Relaxed structures from a DFT study of Er on Si's site in HfSiO4 (I41/amd)

They can include metastable forms and reference structures, such as a clean host or a free molecule. Learned potentials proposed many of the starting structures, and made any amorphous part.

A periodic cell (ErHf16O64Si15, net moment 1 μB), relaxed in HSE06 with forces of up to 0.20 eV/Å left:
96
Lattice="6.5812 -6.5812 5.9708 6.5812 6.5812 5.9708 -6.5812 -6.5812 5.9708" pbc="T T T"
O 1.227 -1.646 2.647
O -1.197 -1.5 2.662
Si 0.026 -1.622 3.726
Hf 3.176 1.643 3.745
O 3.287 -0.434 4.145
O 3.326 -2.863 4.154
O -0.007 -2.859 4.776
O 0.052 -0.442 4.845
Hf -0.011 -4.938 5.201
Si 3.309 -1.645 5.218
O -4.455 -4.932 5.579
O 4.532 -4.941 5.642
O -2.072 -4.938 5.651
O 2.075 -4.939 5.661
O 2.156 1.644 5.728
O 4.537 1.643 5.657
O 2.105 -1.682 6.301
O 4.517 -1.615 6.295
Hf 6.609 -1.662 6.631
Hf 6.612 4.942 6.625
Si -3.308 -4.938 6.714
Si 3.307 -4.937 6.684
Hf 0.008 -1.659 6.688
Si 3.372 1.644 6.768
O 6.694 -6.256 6.854
O 6.67 -3.628 6.865
O -0.055 -6.144 7.09
O -0.054 -3.732 7.089
O 6.599 0.434 7.135
O 6.597 2.85 7.134
O -3.343 -6.153 7.779
O 3.42 -6.118 7.803
O 3.411 -3.754 7.8
O -3.342 -3.724 7.782
O 3.357 0.426 7.826
O 3.359 2.863 7.825
Hf -3.298 -8.214 8.2
Hf 3.31 -8.24 8.204
Si -0.143 -4.938 8.162
Hf 3.309 -1.633 8.204
Si 6.605 1.642 8.211
Er 6.066 -4.956 8.254
O -1.212 -8.172 8.571
O 1.232 -8.131 8.572
O 5.381 -1.784 8.636
O -1.214 -1.707 8.569
O 1.23 -1.745 8.57
O 7.806 -1.654 8.616
O 1.08 -4.939 9.226
O -1.311 -4.938 9.262
O 5.389 1.643 9.287
O 7.801 1.645 9.307
O 7.743 -4.938 9.482
Si 0.009 -8.176 9.634
Si 0.007 -1.702 9.631
Hf 3.038 -4.935 9.662
Si 6.606 -1.672 9.697
Hf 3.325 1.645 9.727
Hf 9.882 1.643 9.712
O 3.327 -9.415 10.102
O 3.213 -6.993 10.103
O 5.005 -4.92 10.067
O 3.209 -2.878 10.101
O 9.867 -2.861 10.118
O 3.323 -0.456 10.105
O 9.906 -0.433 10.123
O 0.018 -9.415 10.634
O 0.015 -0.462 10.629
O 0.005 -6.982 10.739
O 0.006 -2.896 10.737
O 6.577 -0.434 10.747
O 6.638 -2.848 10.82
Hf 0.07 -11.52 11.135
Si 3.296 -8.201 11.177
Hf -0.058 -4.94 11.203
Si 3.296 -1.672 11.177
Si 9.891 -1.649 11.189
Hf 6.711 -4.936 11.332
O 2.118 -4.936 11.59
O 4.678 -4.959 12.034
O 4.509 -8.182 12.247
O 4.511 -1.694 12.246
O 2.095 -8.202 12.253
O 2.097 -1.678 12.254
O 11.1 -1.678 12.265
O 8.689 -1.609 12.275
Hf 6.59 -1.635 12.659
Si 3.225 -4.94 12.764
O 6.7 -6.176 13.166
O 6.696 -3.7 13.165
O 3.194 -6.158 13.81
O 3.201 -3.72 13.808
Hf 3.282 -8.245 14.171
Si 6.623 -4.938 14.206
O 5.369 -4.938 15.22
O 7.846 -4.936 15.255

A periodic cell (ErHf16O64Si15, charge +3), relaxed in DD-RSH-CAM with forces of up to 0.38 eV/Å left:
96
Lattice="6.5812 -6.5812 5.9708 6.5812 6.5812 5.9708 -6.5812 -6.5812 5.9708" pbc="T T T"
O -1.188 -1.584 2.599
O 1.188 -1.598 2.619
O 1.414 1.346 3.604
Si -0.009 -1.62 3.716
Hf 3.434 1.501 3.907
O 3.265 -2.923 4.139
O 3.357 -0.533 4.169
O -0.016 -2.857 4.76
O -0.064 -0.464 4.834
Hf -0.001 -4.923 5.229
Si 3.26 -1.732 5.225
O 4.413 -5.107 5.511
O -2.214 -4.966 5.585
O 2.037 -4.972 5.62
O 4.605 1.603 5.697
O 2.191 1.624 5.775
O -4.809 -4.953 6.126
O 2.06 -1.683 6.299
O 4.468 -1.667 6.293
Hf 6.471 -1.42 6.633
Si 3.261 -4.988 6.668
Hf -0.007 -1.648 6.7
Hf 6.583 4.787 6.73
Si -3.291 -5.04 6.756
Si 3.408 1.626 6.784
O 5.915 -3.969 6.982
O -0.025 -6.138 7.122
O -0.041 -3.727 7.11
O 6.636 0.49 7.103
O 6.618 2.84 7.122
O 3.26 -3.761 7.726
O -3.172 -6.209 7.832
O 3.278 -6.164 7.783
O 5.785 -5.135 7.844
O -3.287 -3.783 7.821
O 3.384 0.414 7.836
O 3.412 2.842 7.83
Er 7.703 -3.896 8.145
Hf -3.272 -8.277 8.197
Hf 3.28 -8.232 8.207
Si 0.008 -4.929 8.184
Hf 3.253 -1.686 8.211
Si 6.615 1.657 8.215
O -1.194 -8.267 8.609
O 1.207 -8.235 8.627
O 7.734 -1.706 8.57
O 5.364 -1.58 8.585
O -1.183 -1.59 8.666
O 1.203 -1.598 8.652
O 5.385 -4.779 9.094
O 1.224 -4.92 9.25
O -1.148 -4.915 9.305
O 5.414 1.634 9.276
O 7.806 1.625 9.269
Hf 3.365 1.624 9.635
Hf 9.846 1.605 9.647
Si -0.002 -8.225 9.683
Hf 3.268 -4.956 9.652
Si 0.024 -1.587 9.745
Si 6.528 -1.609 9.699
O 3.255 -9.484 10.137
O 3.266 -7.061 10.126
O 3.288 -2.852 10.076
O 9.833 -2.9 10.098
O 9.828 -0.494 10.068
O 3.239 -0.427 10.153
O 6.641 -2.913 10.63
O -0.012 -6.99 10.741
O -0.033 -9.395 10.815
O 0.027 -2.83 10.778
O 6.571 -0.444 10.782
O 0.003 -0.414 10.9
Hf -0.122 -11.475 11.008
Hf 0.086 -4.894 11.135
Si 3.248 -8.274 11.204
Hf 6.73 -4.995 11.207
Si 3.286 -1.666 11.186
Si 9.858 -1.69 11.176
O 4.564 -4.944 11.498
O 2.136 -4.938 11.571
O 4.514 -1.695 12.235
O 11.086 -1.671 12.236
O 2.026 -8.329 12.29
O 4.462 -8.258 12.288
O 2.086 -1.671 12.277
O 8.668 -1.668 12.269
Si 3.379 -4.939 12.611
Hf 6.587 -1.645 12.689
O 6.646 -6.149 13.097
O 6.658 -3.726 13.061
O 3.335 -6.152 13.697
O 3.337 -3.76 13.714
Si 6.65 -4.922 14.13
Hf 3.399 -8.164 14.18
O 5.405 -4.924 15.172
O 7.812 -4.914 15.278

A periodic cell (ErHf16O64Si15, charge +2, net moment 1 μB), relaxed in DD-RSH-CAM with forces of up to 0.17 eV/Å left:
96
Lattice="6.5812 -6.5812 5.9708 6.5812 6.5812 5.9708 -6.5812 -6.5812 5.9708" pbc="T T T"
O -1.197 -1.65 2.63
O 1.177 -1.592 2.629
Si -0.011 -1.645 3.735
O 1.407 1.313 3.674
Hf 3.411 1.527 3.911
O 3.266 -2.906 4.134
O 3.329 -0.522 4.152
O -0.001 -2.881 4.771
O -0.071 -0.494 4.865
Hf 0.018 -4.927 5.219
Si 3.231 -1.71 5.216
O 4.455 -5.061 5.563
O -2.203 -4.942 5.6
O 2.067 -4.942 5.636
O 4.595 1.607 5.699
O 2.185 1.645 5.81
O -4.785 -4.983 6.09
O 2.04 -1.692 6.305
O 4.424 -1.593 6.273
Hf 6.461 -1.546 6.51
Si 3.293 -4.968 6.692
O 6.173 -3.557 6.73
Hf -0.017 -1.647 6.737
Hf 6.576 4.791 6.734
Si -3.299 -5.023 6.758
Si 3.411 1.633 6.797
O -0.029 -6.114 7.091
O -0.036 -3.716 7.119
O 6.631 0.445 7.103
O 6.618 2.824 7.132
O -3.189 -6.198 7.828
O 3.251 -6.156 7.786
O -3.354 -3.782 7.836
O 3.329 -3.759 7.767
O 3.428 2.848 7.84
O 3.378 0.426 7.851
O 5.854 -5.635 8.107
Er 7.581 -3.985 8.133
Hf -3.282 -8.263 8.187
Hf 3.288 -8.224 8.194
Si -0.004 -4.922 8.182
Hf 3.27 -1.672 8.213
Si 6.619 1.608 8.206
O -1.204 -8.169 8.522
O 1.216 -8.115 8.525
O 7.753 -1.776 8.579
O 5.344 -1.594 8.595
O -1.195 -1.578 8.678
O 1.196 -1.588 8.672
O 5.412 -5.125 9.202
O 1.212 -4.918 9.25
O -1.165 -4.907 9.292
O 5.42 1.612 9.284
O 7.813 1.608 9.272
Si 0.005 -8.116 9.564
Hf 3.237 -4.965 9.674
Si 6.53 -1.637 9.667
Hf 3.355 1.628 9.656
Hf 9.865 1.613 9.666
Si 0.01 -1.551 9.769
O 3.243 -9.472 10.13
O 3.278 -7.056 10.122
O 3.276 -2.862 10.085
O 9.884 -2.895 10.112
O 9.837 -0.481 10.078
O 3.235 -0.429 10.154
O 0.023 -9.338 10.566
O 6.592 -2.956 10.598
O -0.021 -6.951 10.685
O 0.013 -2.817 10.791
O 6.595 -0.469 10.759
O -0.009 -0.391 10.929
Hf -0.102 -11.336 11.067
Si 3.259 -8.267 11.2
Hf 6.726 -5.013 11.248
Hf 0.063 -4.902 11.16
Si 3.273 -1.668 11.181
Si 9.874 -1.681 11.173
O 4.544 -4.947 11.524
O 2.125 -4.941 11.58
O 4.505 -1.693 12.213
O 8.67 -1.69 12.237
O 2.043 -8.286 12.265
O 4.465 -8.275 12.294
O 2.08 -1.676 12.282
O 11.082 -1.653 12.257
Si 3.364 -4.943 12.631
Hf 6.584 -1.638 12.634
O 6.637 -6.137 13.126
O 6.648 -3.709 13.08
O 3.328 -6.153 13.713
O 3.323 -3.756 13.724
Hf 3.354 -8.187 14.18
Si 6.644 -4.903 14.162
O 5.395 -4.902 15.192
O 7.827 -4.904 15.277

A periodic cell (ErHf16O64Si15, charge +1), relaxed in DD-RSH-CAM with forces of up to 0.10 eV/Å left:
96
Lattice="6.5812 -6.5812 5.9708 6.5812 6.5812 5.9708 -6.5812 -6.5812 5.9708" pbc="T T T"
O 1.209 -1.633 2.635
O -1.209 -1.511 2.684
Si 0.025 -1.618 3.726
Hf 3.188 1.645 3.727
O 3.304 -2.852 4.131
O 3.274 -0.436 4.147
O 0.007 -2.849 4.772
O 0.063 -0.44 4.845
Hf -0.016 -4.939 5.183
Si 3.299 -1.649 5.208
O -4.468 -4.957 5.594
O -2.093 -4.941 5.644
O 4.498 -4.928 5.609
O 2.068 -4.938 5.661
O 2.209 1.634 5.747
O 4.545 1.645 5.657
O 2.109 -1.684 6.303
O 4.502 -1.627 6.284
Hf 6.605 -1.653 6.618
Hf 6.595 4.971 6.643
Si -3.318 -4.938 6.71
Si 3.302 -4.944 6.66
Hf -0.002 -1.666 6.687
Si 3.419 1.638 6.785
O 6.555 -6.208 6.926
O 6.637 -3.633 6.886
O -0.084 -6.138 7.077
O -0.086 -3.737 7.078
O 6.591 0.446 7.128
O 6.597 2.848 7.128
O -3.351 -6.138 7.783
O 3.411 -6.106 7.801
O 3.439 -3.785 7.806
O -3.349 -3.728 7.771
O 3.385 0.427 7.829
O 3.374 2.846 7.831
Si -0.204 -4.937 8.134
Hf 3.299 -8.262 8.195
Hf -3.305 -8.201 8.189
Hf 3.305 -1.628 8.197
Si 6.61 1.647 8.203
Er 5.985 -4.854 8.334
O -1.212 -8.177 8.569
O 1.211 -8.131 8.561
O 5.387 -1.828 8.636
O -1.206 -1.691 8.572
O 1.216 -1.733 8.574
O 7.8 -1.645 8.612
O -1.341 -4.935 9.245
O 1.01 -4.932 9.204
O 5.409 1.643 9.289
O 7.82 1.637 9.272
O 7.713 -4.936 9.507
Si 0.003 -8.175 9.632
Hf 2.903 -4.953 9.583
Si 0.003 -1.693 9.642
Si 6.608 -1.68 9.691
Hf 3.321 1.634 9.738
Hf 9.898 1.649 9.685
O 3.301 -9.417 10.099
O 3.171 -7.005 10.079
O 3.207 -2.908 10.095
O 9.857 -2.854 10.11
O 3.316 -0.488 10.091
O 9.894 -0.435 10.097
O 4.856 -5.038 10.433
O 0.024 -9.397 10.648
O -0.001 -6.98 10.728
O -0.001 -2.888 10.733
O 0.019 -0.473 10.668
O 6.575 -0.456 10.741
O 6.612 -2.877 10.793
Hf 0.053 -11.519 11.173
Si 3.278 -8.204 11.16
Hf -0.078 -4.929 11.212
Si 3.283 -1.691 11.167
Si 9.88 -1.643 11.174
Hf 6.842 -4.939 11.387
O 2.134 -4.959 11.557
O 4.675 -4.67 11.786
O 2.097 -8.199 12.249
O 4.498 -8.179 12.215
O 2.09 -1.67 12.245
O 4.491 -1.685 12.233
O 11.077 -1.67 12.257
O 8.681 -1.616 12.256
Si 3.243 -4.92 12.704
Hf 6.575 -1.632 12.657
O 6.647 -6.149 13.16
O 6.712 -3.711 13.178
O 3.319 -6.141 13.716
O 3.279 -3.724 13.748
Hf 3.283 -8.245 14.153
Si 6.631 -4.933 14.229
O 5.388 -4.926 15.236
O 7.845 -4.958 15.268

A periodic cell (ErHf16O64Si15, net moment 1 μB), relaxed in DD-RSH-CAM:
96
Lattice="6.5812 -6.5812 5.9708 6.5812 6.5812 5.9708 -6.5812 -6.5812 5.9708" pbc="T T T"
O 1.206 -1.63 2.643
O -1.207 -1.529 2.671
Si 0.015 -1.624 3.725
Hf 3.183 1.646 3.748
O 3.311 -2.849 4.15
O 3.279 -0.438 4.149
O -0.007 -2.856 4.772
O 0.054 -0.459 4.849
Hf -0.019 -4.937 5.199
Si 3.301 -1.644 5.216
O -4.458 -4.958 5.58
O -2.088 -4.938 5.649
O 4.51 -4.928 5.635
O 2.075 -4.932 5.658
O 2.157 1.639 5.734
O 4.526 1.646 5.66
O 2.109 -1.683 6.303
O 4.504 -1.616 6.286
Hf 6.605 -1.641 6.606
Hf 6.596 4.957 6.629
Si -3.316 -4.938 6.711
Si 3.299 -4.942 6.681
Hf 0.002 -1.662 6.686
O 6.697 -3.601 6.818
Si 3.366 1.641 6.767
O 6.614 -6.239 6.859
O -0.057 -6.135 7.087
O -0.059 -3.738 7.089
O 6.589 0.45 7.13
O 6.593 2.847 7.131
O -3.349 -6.139 7.781
O 3.381 -6.121 7.79
O 3.423 -3.77 7.801
O -3.351 -3.727 7.77
O 3.358 0.429 7.821
O 3.349 2.85 7.824
Hf -3.312 -8.204 8.198
Hf 3.299 -8.244 8.199
Si -0.14 -4.937 8.16
Hf 3.305 -1.638 8.201
Si 6.596 1.649 8.207
Er 6.082 -4.871 8.252
O -1.217 -8.161 8.562
O 1.211 -8.132 8.56
O 5.389 -1.804 8.626
O -1.21 -1.699 8.568
O 1.218 -1.737 8.571
O 7.798 -1.646 8.62
O 1.071 -4.932 9.226
O -1.307 -4.934 9.253
O 5.389 1.646 9.285
O 7.787 1.641 9.3
O 7.746 -4.934 9.499
Si -0.003 -8.165 9.619
Si 0.002 -1.699 9.631
Hf 3.038 -4.948 9.657
Si 6.601 -1.671 9.692
Hf 3.317 1.639 9.725
Hf 9.875 1.647 9.714
O 3.306 -9.419 10.106
O 3.194 -7.014 10.096
O 5.002 -4.996 10.061
O 3.209 -2.879 10.104
O 9.865 -2.852 10.113
O 3.321 -0.472 10.097
O 9.897 -0.437 10.123
O 0.004 -9.397 10.612
O 0.015 -0.471 10.634
O -0.002 -6.98 10.726
O -0.004 -2.884 10.733
O 6.563 -0.443 10.741
O 6.617 -2.848 10.804
Hf 0.056 -11.515 11.132
Si 3.286 -8.208 11.172
Hf -0.068 -4.928 11.198
Si 3.285 -1.675 11.174
Si 9.881 -1.649 11.184
Hf 6.706 -4.943 11.337
O 2.126 -4.945 11.589
O 4.663 -4.847 12.035
O 4.495 -8.184 12.237
O 2.09 -1.666 12.247
O 4.488 -1.688 12.244
O 2.097 -8.19 12.25
O 11.08 -1.679 12.261
O 8.681 -1.622 12.26
Hf 6.578 -1.634 12.653
Si 3.213 -4.928 12.77
O 6.672 -6.164 13.161
O 6.691 -3.706 13.164
O 3.212 -6.146 13.802
O 3.183 -3.72 13.813
Hf 3.275 -8.244 14.168
Si 6.618 -4.935 14.203
O 5.372 -4.934 15.217
O 7.831 -4.944 15.253

A periodic cell (ErHf16O64Si15, charge -1), relaxed in DD-RSH-CAM with forces of up to 0.21 eV/Å left:
96
Lattice="6.5812 -6.5812 5.9708 6.5812 6.5812 5.9708 -6.5812 -6.5812 5.9708" pbc="T T T"
O -1.203 -1.588 2.656
O 1.205 -1.587 2.657
Si 0.001 -1.633 3.724
Hf 3.31 1.644 3.841
O 3.293 -2.845 4.157
O 3.327 -0.443 4.156
O 0.001 -2.856 4.783
O -0.001 -0.457 4.833
Hf 0.001 -4.938 5.224
Si 3.297 -1.642 5.224
O -4.479 -4.939 5.615
O 4.482 -4.936 5.616
O -2.081 -4.937 5.665
O 2.083 -4.938 5.665
O 4.529 1.644 5.684
O 2.11 1.646 5.848
O 2.093 -1.644 6.29
O 4.495 -1.614 6.292
Hf 6.582 -1.628 6.607
Hf 6.582 4.914 6.606
Si -3.304 -4.938 6.724
Si 3.305 -4.937 6.724
Hf 0.001 -1.663 6.687
O 6.581 -6.299 6.753
O 6.587 -3.578 6.756
Si 3.356 1.644 6.805
O 0.001 -6.132 7.107
O 0.001 -3.743 7.106
O 6.582 0.444 7.151
O 6.582 2.843 7.152
O -3.348 -6.142 7.791
O 3.352 -6.142 7.791
O -3.349 -3.734 7.791
O 3.349 -3.733 7.792
O 3.381 0.428 7.857
O 3.382 2.859 7.858
Hf -3.304 -8.214 8.209
Hf 3.306 -8.214 8.209
Si 0 -4.938 8.195
Er 6.579 -4.94 8.209
Hf 3.306 -1.662 8.209
Si 6.582 1.643 8.224
O -1.214 -8.138 8.56
O 1.216 -8.138 8.561
O -1.214 -1.738 8.56
O 1.216 -1.739 8.56
O 5.378 -1.707 8.627
O 7.786 -1.704 8.627
O -1.199 -4.937 9.267
O 1.2 -4.938 9.267
O 5.387 1.643 9.312
O 7.777 1.643 9.312
Si 0 -8.164 9.613
Si 0.001 -1.712 9.613
O 5.22 -4.934 9.666
O 7.942 -4.942 9.662
Si 6.582 -1.661 9.694
Hf 3.307 1.644 9.732
Hf 9.857 1.644 9.732
Hf 3.271 -4.937 9.812
O 3.289 -9.426 10.128
O 3.258 -7.024 10.127
O 3.257 -2.851 10.127
O 9.905 -2.851 10.126
O 3.29 -0.449 10.127
O 9.876 -0.448 10.128
O -0.001 -9.41 10.57
O 0.002 -0.464 10.567
O 0 -6.991 10.734
O 0.001 -2.884 10.734
O 6.584 -2.837 10.803
O 6.581 -0.439 10.754
Hf 0.001 -11.519 11.078
Si 3.286 -8.223 11.195
Hf 0 -4.938 11.194
Si 3.286 -1.652 11.195
Si 9.878 -1.652 11.195
Hf 6.582 -4.938 11.311
O 2.054 -4.938 11.655
O 4.474 -4.938 11.822
O 2.088 -8.194 12.262
O 4.49 -8.226 12.262
O 2.088 -1.68 12.262
O 11.077 -1.682 12.262
O 4.49 -1.65 12.261
O 8.675 -1.648 12.262
Hf 6.582 -1.631 12.658
Si 3.226 -4.938 12.777
O 6.583 -6.168 13.144
O 6.582 -3.708 13.143
O 3.2 -6.153 13.829
O 3.2 -3.723 13.829
Hf 3.277 -8.243 14.18
Si 6.582 -4.937 14.18
O 5.352 -4.937 15.216
O 7.812 -4.936 15.217

A periodic cell (ErHf16O64Si15, net moment 1 μB), relaxed in DD-RSH-CAM:
96
Lattice="6.5812 -6.5812 5.9708 6.5812 6.5812 5.9708 -6.5812 -6.5812 5.9708" pbc="T T T"
O 1.22 -1.641 2.649
O -1.191 -1.509 2.665
Si 0.025 -1.624 3.726
Hf 3.191 1.643 3.751
O 3.289 -0.441 4.148
O 3.322 -2.854 4.155
O -0.005 -2.853 4.775
O 0.05 -0.451 4.842
Hf -0.012 -4.938 5.202
Si 3.308 -1.644 5.218
O -4.451 -4.934 5.585
O 4.518 -4.94 5.637
O -2.08 -4.938 5.652
O 2.083 -4.939 5.662
O 2.166 1.644 5.736
O 4.535 1.643 5.663
O 2.111 -1.677 6.299
O 4.509 -1.615 6.292
Hf 6.608 -1.657 6.623
Hf 6.609 4.939 6.618
Si -3.308 -4.938 6.714
Si 3.307 -4.937 6.684
Hf 0.007 -1.66 6.688
O 6.668 -6.261 6.838
O 6.652 -3.621 6.846
Si 3.375 1.644 6.77
O -0.052 -6.136 7.092
O -0.051 -3.739 7.091
O 6.6 0.444 7.134
O 6.599 2.841 7.134
O -3.342 -6.145 7.778
O 3.416 -6.112 7.8
O 3.407 -3.761 7.798
O -3.341 -3.732 7.78
O 3.361 0.434 7.826
O 3.362 2.855 7.826
Hf -3.3 -8.21 8.201
Hf 3.31 -8.241 8.204
Si -0.133 -4.938 8.164
Hf 3.309 -1.633 8.203
Si 6.604 1.643 8.211
Er 6.09 -4.951 8.256
O -1.205 -8.17 8.569
O 1.223 -8.134 8.57
O 5.388 -1.778 8.639
O -1.207 -1.708 8.568
O 1.222 -1.743 8.568
O 7.799 -1.658 8.619
O 1.079 -4.939 9.228
O -1.298 -4.938 9.257
O 5.397 1.643 9.288
O 7.794 1.645 9.305
O 7.753 -4.938 9.502
Si 0.008 -8.172 9.63
Si 0.007 -1.705 9.627
Hf 3.046 -4.936 9.66
Si 6.606 -1.67 9.697
Hf 3.324 1.645 9.728
Hf 9.882 1.643 9.715
O 3.323 -9.41 10.104
O 3.211 -7.003 10.104
O 5.008 -4.925 10.067
O 3.208 -2.869 10.102
O 9.869 -2.855 10.12
O 3.32 -0.462 10.106
O 9.903 -0.442 10.125
O 0.019 -9.402 10.628
O 0.017 -0.475 10.624
O 0.005 -6.986 10.734
O 0.005 -2.891 10.732
O 6.578 -0.44 10.746
O 6.635 -2.84 10.817
Hf 0.064 -11.52 11.135
Si 3.294 -8.203 11.176
Hf -0.059 -4.939 11.201
Si 3.293 -1.671 11.176
Si 9.89 -1.65 11.189
Hf 6.715 -4.937 11.34
O 2.136 -4.936 11.592
O 4.673 -4.959 12.046
O 4.499 -8.185 12.245
O 4.5 -1.691 12.243
O 2.101 -8.202 12.252
O 2.102 -1.677 12.252
O 11.091 -1.679 12.262
O 8.694 -1.615 12.272
Hf 6.589 -1.634 12.659
Si 3.219 -4.94 12.774
O 6.694 -6.167 13.167
O 6.69 -3.71 13.166
O 3.199 -6.152 13.813
O 3.205 -3.725 13.81
Hf 3.28 -8.249 14.172
Si 6.627 -4.938 14.207
O 5.38 -4.938 15.22
O 7.839 -4.936 15.257

A periodic cell (ErHf16O64Si15, charge +2, atomic moments summing to 0.9 μB), relaxed in r2SCAN with forces of up to 0.73 eV/Å left:
96
Lattice="6.5812 -6.5812 5.9708 6.5812 6.5812 5.9708 -6.5812 -6.5812 5.9708" pbc="T T T"
O -1.21 -1.653 2.63
O 1.191 -1.585 2.63
O 1.399 1.299 3.645
Si -0.011 -1.644 3.738
Hf 3.406 1.53 3.899
O 3.266 -2.92 4.131
O 3.333 -0.513 4.147
O -0.001 -2.892 4.778
O -0.083 -0.481 4.869
Hf 0.012 -4.931 5.219
Si 3.228 -1.711 5.216
O 4.457 -5.072 5.554
O -2.186 -4.938 5.593
O 2.053 -4.942 5.631
O 4.604 1.61 5.69
O 2.168 1.648 5.798
O -4.8 -4.983 6.088
O 2.025 -1.691 6.309
O 4.431 -1.587 6.28
Hf 6.463 -1.551 6.527
Si 3.29 -4.969 6.691
Hf -0.021 -1.641 6.743
Hf 6.575 4.808 6.746
Si -3.295 -5.024 6.753
O 6.151 -3.568 6.759
Si 3.409 1.634 6.792
O -0.03 -6.127 7.088
O -0.037 -3.703 7.116
O 6.634 0.436 7.1
O 6.62 2.84 7.129
O -3.177 -6.212 7.827
O 3.248 -6.167 7.792
O -3.359 -3.772 7.837
O 3.334 -3.746 7.769
O 3.422 2.861 7.838
O 3.37 0.416 7.851
O 5.89 -5.66 8.048
Er 7.586 -3.99 8.122
Hf -3.279 -8.266 8.191
Hf 3.285 -8.226 8.195
Si -0.003 -4.922 8.182
Hf 3.263 -1.667 8.211
Si 6.62 1.612 8.206
O -1.214 -8.176 8.529
O 1.227 -8.117 8.534
O 7.761 -1.787 8.572
O 5.328 -1.588 8.592
O -1.207 -1.574 8.68
O 1.205 -1.582 8.673
O 5.423 -5.136 9.169
O -1.175 -4.904 9.297
O 1.224 -4.916 9.255
O 5.408 1.615 9.286
O 7.826 1.611 9.276
Si 0.005 -8.118 9.578
Hf 3.243 -4.962 9.666
Si 6.528 -1.638 9.666
Hf 3.355 1.63 9.654
Hf 9.871 1.609 9.66
Si 0.008 -1.541 9.778
O 3.241 -9.483 10.128
O 3.287 -7.042 10.117
O 3.281 -2.871 10.078
O 9.88 -2.906 10.11
O 9.828 -0.472 10.071
O 3.232 -0.413 10.156
O 0.024 -9.354 10.586
O 6.59 -2.972 10.601
O -0.019 -6.941 10.701
O 0.013 -2.821 10.801
O 6.597 -0.459 10.764
O -0.01 -0.373 10.95
Hf -0.111 -11.343 11.085
Si 3.26 -8.265 11.2
Hf 6.729 -5.012 11.234
Hf 0.067 -4.896 11.162
Si 3.273 -1.669 11.183
Si 9.873 -1.68 11.175
O 4.565 -4.944 11.503
O 2.12 -4.939 11.573
O 4.521 -1.696 12.215
O 8.656 -1.69 12.242
O 2.031 -8.289 12.268
O 4.476 -8.279 12.301
O 2.071 -1.671 12.29
O 11.092 -1.646 12.264
Si 3.375 -4.943 12.623
Hf 6.585 -1.638 12.642
O 6.635 -6.144 13.122
O 6.648 -3.696 13.079
O 3.33 -6.166 13.709
O 3.33 -3.745 13.723
Hf 3.351 -8.19 14.179
Si 6.646 -4.901 14.168
O 5.385 -4.907 15.201
O 7.839 -4.906 15.293
